Calculated properties

PET-OMAD-S (machine-learned potential) run on rock-salt LaP in Fm-3m finished: volume = 26.9 Å³/atom; vs expt.: volume = 27.18 Å³/atom (diffraction)
EAM (force field) run on Ti3W6Al2Ta in Imm2, No. 44 (remark: doubtful: it relaxed to a cell whose proportions differ from the given one's by over 8%) finished: shear modulus (Hill average) = 80.58 GPa, Young's modulus (Hill average) = 213.6 GPa, highest zone-centre vibration of the computed cell = 318.2 cm⁻¹, energy of mixing from TaW2Ti and AlW2Ti in the Imm2 structure = 9.489 meV/atom, Poisson's ratio (Hill average) = 0.325, longitudinal speed of sound in a polycrystal = 5.056 km/s